Formula & Symmetry & Theory & V/N [A^3/atom] & measured \\
\hline
tetragonal GeAs & - & r²SCAN+rVV10 & 20 & - \\
La$_5$Ge$_3$C & P6$_3$/mcm, hexagonal & GGA-PBEsol & 26 & - \\
CuSe$_3$Cl & C2/m, monoclinic & r²SCAN+rVV10 & 26 & - \\
Pt$_2$KSi$_2$ & P4/nmm, tetragonal & r²SCAN & 18 & - \\
Cu$_2$Sr & Imma, orthorhombic & r²SCAN & 21 & - \\
Sr$_2$NF & R$\bar{3}$m, rhombohedral & r²SCAN & 19 & - \\
Ti$_2$CsNTe$_2$ & P4/mmm, tetragonal & r²SCAN+rVV10 & 25 & - \\
LiSbC$_2$O$_6$ & R$\bar{3}$, rhombohedral & r²SCAN & 11 & - \\
BiAsO$_4$ & I4$_1$/a, tetragonal & vdW-DF-cx & 13 & volume = 12.58 Å³/atom (diffraction) \\
Cs$_2$GeI$_4$ & Fmm2, orthorhombic & r²SCAN+rVV10 & 46 & - \\
ZrCl$_2$ & P$\bar{6}$m2, hexagonal & HSE06+D3 & 22 & ZrCl2 (R3m): volume = 21.33 Å³/atom (diffraction) \\
AlMgCa & Imma, orthorhombic & r²SCAN & 24 & - \\
TlNbF6 & R-3 & r²SCAN+rVV10 & 15 & - \\
CsBS$_2$ & I4/mcm, tetragonal & r²SCAN+rVV10 & 32 & - \\
YBF & Cmcm, orthorhombic & r²SCAN+rVV10 & 13 & - \\
AlNaSi & P4/nmm, tetragonal & r²SCAN+rVV10 & 20 & volume = 21.03 Å³/atom (diffraction) \\
BeLi$_2$Cl$_4$ & I$\bar{4}$, tetragonal & r²SCAN & 21 & - \\
Li2AuSb & F-43m & r²SCAN & 18 & volume = 16.71 Å³/atom (diffraction) \\
WTl$_2$O$_4$ & P$\bar{3}$m1, trigonal & r²SCAN & 20 & - \\
W$_3$P & I$\bar{4}$2m, tetragonal & r²SCAN & 15 & - \\
NaCl-type TbSb & - & r²SCAN & 30 & volume = 29.36 Å³/atom (diffraction) \\
SiF$_2$ & Pnma, orthorhombic & r²SCAN+rVV10 & 14 & - \\
rock-salt SrTe & Fm-3m & r²SCAN+rVV10 & 37 & - \\
GdRbS$_2$ & R$\bar{3}$m, rhombohedral & r²SCAN+rVV10 & 28 & volume = 27.92 Å³/atom (293 K, diffraction) \\